Computed values

GaAl4As4Sb (I-4m2) was studied in PET-MAD-S 1.6+D3(BJ) (machine-learned potential), where its C44 equals 49.42 GPa, its Poisson's ratio (Voigt–Reuss–Hill average) equals 0.260, its Vickers hardness H_V from an empirical formula equals 5.605 GPa, its isotropic aggregate V_P equals 5.231 km s⁻¹, its transverse acoustic velocity v_T in polycrystalline form equals 2.979 km s⁻¹ and its Debye characteristic temperature from elastic data equals 342.8 K. Ba2 In2 O5 (C2/m) was studied in HSE06, where its calculated largest gap near E_F equals 3.188 eV and its calculated ε(lowest unoccupied) − ε(highest occupied) equals 3.188 eV. Measurements on Ba2 In2 O5 (Ima2) find an optical gap of 2.94 eV (at an unstated temperature, by diffuse reflectance spectroscopy, on a polycrystal). A neutral Ti-on-Rh antisite (site 1 of 2) in Ti2FeRh2CuAl2 (P-4m2) (32-atom cell) was studied in HSE06, where its D(E) averaged from about 0.4 eV below to about 0.4 eV above E_F equals 0.274 states/eV per atom, its electron spin polarization in an energy window around E_F equals -5.55 %, its total magnetic moment per cell equals 3.975 μ_B and its largest local magnetic moment (spin contribution) equals 1.549 μ_B. CeCuOTe (P4/nmm) was studied in PBEsol, where its formation energy from the elements equals -1.76 eV per atom. Within r²SCAN+SOC, Ag1 Zn2 (P63/mmc) (remark: doubtful) is found to have a D(E) averaged from about 0.4 eV below to about 0.4 eV above E_F of 0.197 states/eV per atom. Within r2SCAN, the (100) surface of IrAl3 (P42/mnm) (9.8 Å film) is found to have a specific surface energy of 1.97 J m-2. The (001) surface of TaNiB (Cmcm) (4.6 Å film) was studied in r2SCAN, where its specific surface energy equals 3.28 J m-2. Sn-site vanadium in B2 Ba1 O6 Sn1 (R-3) (1 in 4) was studied in PBEsol, where its substitutional energy equals -1.36 eV. Ba-site Sr (SrBa) in Ba1 F6 Os1 (R-3m) (1 in 4) was studied in HLE16, where its calculated largest gap near E_F equals 1.426 eV and its calculated ε(lowest unoccupied) − ε(highest occupied) equals 0.364 eV. Within r2SCAN, O-site N (NO) (site 1 of 2) in Bi1 O3 Sr1 (R3) (4.17% N) is found to have a total magnetic moment per cell of 0.999 μ_B and a largest local magnetic moment (spin contribution) of 0.315 μ_B. Si-site Sb (SbSi) in Ge1 Si1 Zr3 (C2/m) (1 in 6) was studied in LDA (remark: doubtful: it includes the strain energy of another functional's geometry), where its substitutional energy equals 0.85 eV. Within HSE06+D3(BJ), Sn3PtS4Se4 (Pm) is found to have a calculated largest gap near E_F of 1.328 eV and a calculated ε(lowest unoccupied) − ε(highest occupied) of 1.328 eV. Within SevenNet-0 (machine-learned potential), the (100) Fe1 Ru2 V5 surface (I4/mmm) (4.1 Å film) is found to have a specific surface energy of 2.10 J m-2. the (001) Eu1 Ir1 Sn2 surface (Cmcm) (11.2 Å film) was studied in PBEsol, where its D(E) averaged from about 0.2 eV below to about 0.2 eV above E_F equals 1.361 states/eV per atom, its electron spin polarization in an energy window around E_F equals 58.44 % and its largest local magnetic moment (spin contribution) equals 6.754 μ_B. Within PBEsol, the (100) Ge1 La1 Pt2 surface (Cmcm) (10.2 Å film) is found to have a specific surface energy of 1.25 J m-2. A neutral vacant C site (VC) in C2 Ge1 In1 Sc4 (P-6m2) (32-atom cell) was studied in PBEsol, where its D(E) averaged from about 0.4 eV below to about 0.4 eV above E_F equals 0.499 states/eV per atom. Pt-site Cu (CuPt) (site 1 of 2) in Al2 Co1 Cr1 Pt2 Ti2 (P-4m2) (1 in 8) was studied in r2SCAN (remark: doubtful), where its cell parameter a equals 4.267 Å, its unit cell dimension c equals 6.097 Å, its mean dopant–neighbour distance over the 8 closest atoms equals 2.588 Å and its volumetric strain based on volume per atom equals -0.467 %. Within HSEsol, the (010) Cu2 Ni1 Sn4 surface (C2/m) (10.3 Å film) is found to have a calculated energy band gap of 0.00 eV. Within rMS-RPBEl, Al3 Cu8 Ru1 (P3m1) is found to have a D(E) averaged from about 0.4 eV below to about 0.4 eV above E_F of 0.361 states/eV per atom. A neutral native S interstitial (S(i)) in Ca1 S4 Sb2 (P1) (28-atom cell, from the pure elements) was studied in LDA (remark: doubtful: it includes the strain energy of another functional's geometry), where its E_f equals 0.14 eV. The (110) surface of Pt3AgGa2 (P4/mmm) (4.0 Å film) was studied in PBEsol, where its specific surface energy equals 1.38 J m-2. A (10-10) slab of Br1 Cs1 (about 13 Å thick, with Tl for the outermost Cs) was studied in GW (G₀W₀@r²SCAN), where its calculated lowest direct band-gap energy E_dir equals 6.356 eV. Within MACE-MPA-0 (machine-learned potential), Ge1 Te1 U1 (I4/mmm) is found to have a formation energy from the elements of -0.51 eV per atom. A neutral vacant Se site (VSe) (site 3 of 3) in Pb3 S1 Se3 Sn1 (Pmm2) (32-atom cell) was studied in r²SCAN0, where its calculated largest gap near E_F equals 1.154 eV and its calculated ε(lowest unoccupied) − ε(highest occupied) equals 1.154 eV. the (010) Ga1 Nb1 O4 surface (Pnc2) (9.3 Å film) was studied in WC (remark: doubtful: it includes the strain energy of another functional's geometry), where its specific surface energy equals 1.57 J m-2. Within MGGAC, blue gold (AuIn2) is found to have a D(E) averaged from about 0.2 eV below to about 0.2 eV above E_F of 0.333 states/eV per atom and an average electron speed at the Fermi level of 12.39 10⁵ m/s. Within r²SCAN+rVV10, the (100) C2 Fe1 Sc1 surface (P4/nmm) (5.0 Å film) is found to have a workfunction of 3.86 eV. Within r²SCAN+SOC, a neutral W vacancy in Nb6WRh (I4/mmm) (32-atom cell) is found to have a D(E) averaged from about 0.4 eV below to about 0.4 eV above E_F of 0.828 states/eV per atom. Within TM, the (100) surface of TaTi2Si3 (P2/m) (8.4 Å film) (remark: doubtful: it includes the strain energy of another functional's geometry) is found to have a specific surface energy of 2.22 J m-2. Within MS-B86bl, Ga2 Hf5 Ir1 (Fmmm) is found to have a D(E) averaged from about 0.4 eV below to about 0.4 eV above E_F of 1.000 states/eV per atom. Within r2SCAN, neutral antisite Ta on the W sublattice (TaW) (next to 3 Se and 3 Te) in Se5 Ta1 Te3 W3 (Pm) (24-atom cell, from the pure elements) (remark: doubtful: it includes the strain energy of another functional's geometry) is found to have an E_f of -0.87 eV. Within r2SCAN, the (11-20) Au1 In1 Sb1 surface (P3m1) (10.1 Å film) is found to have an average nearest-neighbor distance ⟨d_NN⟩ of 2.766 Å, a film thickness t from the outermost nuclear positions of 8.259 Å and a minimum interatomic distance of 2.737 Å.